{"compound": "Hf₂ZrSnO₈", "space_group": "Pmm2", "method": "HSEsol", "calculated electronic band gap [eV]": 4.0}
{"compound": "KZn₂BO₃Cl₂", "space_group": "R32", "system": "biaxially strained by -1.6% in the (0001) plane", "method": "PBEsol", "lattice parameter a [Å]": 4.875, "c-axis lattice parameter [Å]": 26.40, "density [g cm⁻³]": 2.746, "mean nearest-neighbor separation [Å]": 1.884, "shortest O–neighbor distance in the first coordination shell [Å]": 1.372, "longest O–neighbour distance in the first coordination sphere [Å]": 1.372, "observed": "unstrained KZn2BO3Cl2 (R32): a = 4.962, c = 26.386 Å (293 K, X-ray diffraction)"}
{"compound": "WMoS2Te2", "system": "sheet, +2% biaxial strain in its plane", "method": "PBEsol", "E_strain [meV/atom]": 11.26, "mean in-plane 2D stress (positive = tensile) [N/m]": 2.744}
{"compound": "SrZrRu₆Si₄", "space_group": "P6/mmm", "method": "SevenNet-0 (machine-learned potential)", "lowest q = 0 optical phonon frequency ν_opt (minus sign if imaginary) [cm^-1]": -116.3}
{"compound": "Au₃AgSn₄", "space_group": "Pmma", "method": "MS2", "density of electronic states g(E) within roughly 0.4 eV on either side of the Fermi level [states/eV per atom]": 0.364}
{"compound": "CdHgSeTe", "space_group": "P3m1", "system": "uniaxially strained by -0.5% along [0001]", "method": "PET-OMAD-S (machine-learned potential)", "volume per atom [A^3/atom]": 31}
{"compound": "SrZrZn6Ge3", "space_group": "P-6", "method": "PBEsol", "volume per atom [A^3/atom]": 18}
{"compound": "B2 NiMn", "space_group": "Pm3̄m", "method": "MACE-MPA-0 (machine-learned potential)", "volume per atom [A^3/atom]": 13, "observed": "volume = 13.23 Å³/atom (diffraction)"}
{"compound": "YGaN₂", "space_group": "P4/mmm", "system": "pressurized to 3 GPa", "method": "PET-OMAD-S (machine-learned potential)", "elastic modulus C44 [GPa]": 108.2}
{"compound": "SnGeSeTe", "space_group": "Pm", "method": "rev-vdW-DF2", "volume per atom [A^3/atom]": 28}
{"compound": "Y₂CoGa₈", "space_group": "P4/mmm", "system": "uniaxially strained by +1% along [001]", "method": "r2SCAN", "volume per atom [A^3/atom]": 18}
{"compound": "Mg₂Zn₃O₅", "space_group": "Imm2", "method": "PBEsol", "effective mass of electrons [m0]": 0.24}
{"compound": "Co2CuAl3", "space_group": "C2/m", "system": "-1.2% biaxial strain in the (001) plane", "method": "PBE", "magnetization M [μB/atom]": 0.2}
{"compound": "ScGaO3", "space_group": "Pnma", "method": "MACE-MPA-0 (machine-learned potential)", "volume per atom [A^3/atom]": 10}
{"compound": "GeO₂", "space_group": "P6₄22", "method": "r2SCAN", "volume per atom [A^3/atom]": 16, "observed": "GeO2 (P42/mnm): volume = 9.21 Å³/atom (diffraction)"}
{"compound": "Co₆Pd", "space_group": "P3̄m1", "method": "PBE", "magnetization M [μB/atom]": 1.4}
{"compound": "Pd", "space_group": "Fm3̄m", "system": "pressurized to 7.5 GPa", "method": "PBEsol", "lattice parameter a [Å]": 3.830, "density [g cm⁻³]": 12.58, "mean nearest-neighbor separation [Å]": 2.708, "shortest Pd–neighbor distance in the first coordination shell [Å]": 2.708, "longest Pd–neighbour distance in the first coordination sphere [Å]": 2.708, "volume change [%]": -3.281, "observed": "Pd (cubic, Fm-3m) at ambient pressure: density = 12.02 g/cm³ (293 K); Pd (fcc, Fm-3m) at ambient pressure: a = 3.9 Å (X-ray diffraction)"}
{"compound": "ZrAs₂", "space_group": "Pnma", "system": "biaxially strained by +3% in the (100) plane", "method": "PBE", "lattice parameter a [Å]": 6.715, "b lattice parameter [Å]": 3.830, "c-axis lattice parameter [Å]": 9.400, "density [g cm⁻³]": 6.624, "mean nearest-neighbor separation [Å]": 2.779, "shortest As–neighbor distance in the first coordination shell [Å]": 2.638, "observed": "ZrAs2 (Pnma): a = 6.796, b = 3.685, c = 9.021 Å (single crystal, 170 K, single-crystal X-ray diffraction, on the paper's own axes)"}
{"compound": "Ta₂AlGe", "space_group": "Immm", "system": "fixed Ta₂SiGe cell", "method": "r2SCAN", "density of electronic states g(E) within roughly 0.2 eV on either side of the Fermi level [states/eV per atom]": 0.408, "⟨v_F⟩ [10⁵ m/s]": 6.180}
{"compound": "ZrTiH₂", "space_group": "Pm", "system": "biaxially strained by +0.75% in the (001) plane", "method": "PBE", "lattice parameter a [Å]": 5.765, "b lattice parameter [Å]": 3.147, "c-axis lattice parameter [Å]": 7.772, "density [g cm⁻³]": 5.005, "mean nearest-neighbor separation [Å]": 1.929, "shortest Zr–neighbor distance in the first coordination shell [Å]": 2.016}
{"compound": "PbSe", "space_group": "P6₃/mmc", "method": "rev-vdW-DF2", "bulk modulus K [GPa]": 48, "observed": "PbSe (phase not stated): bulk modulus = 54.1 GPa (298 K, adiabatic)"}
{"compound": "SnSi2O6", "space_group": "C2", "system": "-1.5% uniaxial strain along [100]", "method": "PBE0@PBE", "calculated E_g^dir [eV]": 6.043}
{"compound": "MgAl₂H₈", "system": "two-dimensional (2D) nanosheet, biaxial in-plane strain ε = +1.5%", "method": "HSE06", "conduction band minimum below the vacuum level [eV]": 2.8}
{"compound": "ceria (CeO₂)", "space_group": "Fm3̄m", "system": "biaxially strained by +1.5% in the (111) plane", "method": "PBE+D3", "E_strain [meV/atom]": 3.660, "average of the two in-plane principal stresses (tension taken as positive) [GPa]": 2.751}